[DFT-LDA] VNi2Al (Fm-3m), (110) surface, 8.1 Å film: work function φ = 4.75 eV
[vdW-DF2] rhombohedral TaSe2 (R-3m), atomically thin sheet, thickness of 4 layers: work function φ = 5.08 eV [experiment: TaSe2 (P63/mmc): work function 5.5 eV (film, 4 layers, in-situ ultraviolet photoemission)]
[HSE06 hybrid DFT] Hf3TiS3Se5, N replacing Se (site 1 of 5) in a sheet, on 1 of 15 sublattice sites (remark: doubtful): work function φ = 6.43 eV
[r2SCAN meta-GGA] hexagonal PdPtGe(10-10) slab (P63mc), t_film = 7.1 Å: work function φ = 4.58 eV
[HSE06 hybrid DFT] hexagonal BaGa5(11-20) slab (P6/mmm), t_film = 9.1 Å: work function φ = 3.20 eV
[r2SCAN meta-GGA] cubic CaPtGe(001) slab (P213), t_film = 6.4 Å: work function φ = 3.84 eV
[MS-B86bl] tetragonal VW(101) slab (P4/nmm), t_film = 8.2 Å: work function φ = 4.09 eV
[rVV10] Pd2AuCu2, (001) thin film, ~9 Å slab cut parallel to {110} of the tetragonal parent structure, with Pt occupying the outermost Pd sites: work function φ = 5.41 eV
[r2SCAN meta-GGA] orthorhombic PdZn5(010) slab (Amm2), t_film = 8.4 Å: work function φ = 4.42 eV
[r2SCAN+D3(BJ)] rhombohedral Y4RuCu2Zn(11-20) slab (R-3m), t_film = 4.9 Å: work function φ = 2.96 eV
[DFT (PBEsol)] WSTe, Bi replacing Te in a sheet, on 1 of 12 sublattice sites (remark: doubtful): work function φ = 4.80 eV
[HSE12] hexagonal Sc6PtTe2(10-10) slab (P-62m), t_film = 13.4 Å: work function φ = 3.34 eV
[r2SCAN meta-GGA] tetragonal IrCoGe2(110) slab (P4/mmm), t_film = 8.2 Å (remark: doubtful): work function φ = 4.82 eV
[DFT (PBEsol)] tetragonal CaLa2Pt2(100) slab (P4/mbm), t_film = 7.9 Å: work function φ = 2.73 eV
[DFT (PBEsol)] SrMgGa4, (10-10) thin film, ~12 Å thick, indexed on the ordered crystal's axes, outermost Ga replaced by Al: work function φ = 4.14 eV
[r2SCAN+rVV10] hexagonal ZrCoC(10-10) slab (P-62m), t_film = 15.4 Å: work function φ = 3.42 eV
[DFT (PBEsol)] Hf2PdAu3 (P4mm), (110) surface, 4.9 Å film: work function φ = 4.60 eV
[r2SCAN+rVV10] cubic HfPdAgIn(110) slab (F-43m), t_film = 7.0 Å: work function φ = 4.43 eV
[optPBE-vdW] RuZnO4 (P2/c), (001) surface, 10.0 Å film: work function φ = 6.25 eV
[HSE06 hybrid DFT] rhombohedral YHfN2(11-20) slab (R-3m), t_film = 4.9 Å: work function φ = 2.71 eV
[BLYP] tetragonal Nb3IrPt2(101) slab (P4/mmm), t_film = 5.5 Å: work function φ = 3.95 eV
[r2SCAN+D3(BJ)-ATM] cubic NbMo3(110) slab (Fm-3m), t_film = 6.7 Å: work function φ = 4.70 eV
[HSE12s] W4Mo4Cr (Fmmm), (010) surface, 9.3 Å film: work function φ = 4.27 eV
[HISS] rhombohedral MgSc2Pd4Sn(11-20) slab (R-3m), t_film = 9.1 Å: work function φ = 3.90 eV